Experiment gives SnSe2 (P-3m1) a volume of 25.73 Å³/atom (diffraction). According to rev-vdW-DF2, 4H-tin(IV) selenide (No. 186) has a volume of 26 Å³/atom.
At the r2SCAN meta-GGA level, tetragonal RhRuMoW (No. 123) (superlattice with 4/4 periodicity) shows a volume of 15 Å³/atom.
At the DFT (PBEsol) level, orthorhombic Al$_2$Ga$_6$SrBa (No. 31) (superlattice with 2/2 periodicity) shows a volume of 22 Å³/atom.
At the EAM (force field) level, Ta2WFe (P4/mmm) shows a volume of 15 Å³/atom.